Calculated properties

crystal, symmetry, case, method, remark, result, observed
Ni4Co2AuIn3, Pm, -, DFT-HSE06, -, theoretical energy gap 0.00 eV, -
LuMn2Sn2, I4/mmm, -, SCAN+rVV10, not the ground state, theoretical energy gap 0.00 eV, -
AgAuGa2O4, "C2, no. 5", -, DD-PBE0, -, theoretical Eg^dir 2.745 eV, -
Zr3PO, R3c, R3 order with 100% unlike pairs, SevenNet-l3i5 (machine-learned potential), doubtful: it relaxed to a cell whose proportions differ from the given one's by over 8%, cell volume per atom 17.3 Å³/atom, -
LaY3Si4, "Cm, no. 8", Cm atomic arrangement with 39% mixed pairs, PET-OMAD-S (machine-learned potential), -, heat of formation -0.85 eV atom⁻¹, -
CoNiB2, "Pmc2_1, no. 26", -, AM05, "doubtful: the average over energy may be far from the value at the Fermi level itself, and can even change the other way", D(E) averaged from about 0.2 eV below to about 0.2 eV above EF 0.589 states/eV per atom, -
Li2CaGe, Fm-3m, -, PET-OMAD-S (machine-learned potential), -, heat of formation -0.46 eV atom⁻¹, -
Ti2VIr2CoAl2, "I222, no. 23", -, DFT-PBEsol, -, cell volume per atom 13.6 Å³/atom, -
ScRhGe, "P-62m, no. 189", "ε_[11-20] = -1.6%, uniaxial", DFT-HSE06, -, theoretical energy gap 0.00 eV, -
PbV2O6, "P-31m, no. 162", -, DFT-PBEsol, -, heat of formation -2.13 eV atom⁻¹, PbV2O6 (Pnma): formation enthalpy = -1842 kJ/mol (room-temperature solution calorimetry)
Pt2Si3, "P6_3/mmc, no. 194", "+1% strain along [11-20], no Poisson relaxation", LDA (VWN), -, D(E) averaged from about 0.2 eV below to about 0.2 eV above EF 0.309 states/eV per atom, -
Sr2SiGeH12, "R-3m, no. 166", +2.4% biaxial (0001) strain at constant perpendicular cell length, SOGGA, doubtful, hole effective mass (harmonic mean over directions) 0.597 m_0, -
Pr2O2S, P-3m1, -, DFT-PBEsol, -, unit-cell parameter a 3.884 Å; cell parameter along the c axis 6.680 Å; calculated density 6.582 g/cc; ⟨dNN⟩ 2.441 Å; minimum first-shell distance around Pr 2.323 Å; distance from praseodymium to the furthest atom in its first coordination sphere 2.351 Å, "a = 3.974, c = 6.825 Å (hexagonal), density = 6.16 g/cm³ (hexagonal)"
CoRhNiAg, "Cmm2, no. 35", -, optPBE-vdW, -, total magnetic moment per atom 0.73 μB/atom, -
Hg2Cd5S7, "I-4m2, no. 119", -, DFT-r2SCAN, -, lowest Γ-point phonon frequency excluding acoustic modes (imaginary reported as negative) 20.51 1/cm, -
CdHg3Zn3Te7, "R3m, no. 160", -, DFT-r2SCAN, -, optical transition energy (median) 3.722 eV, -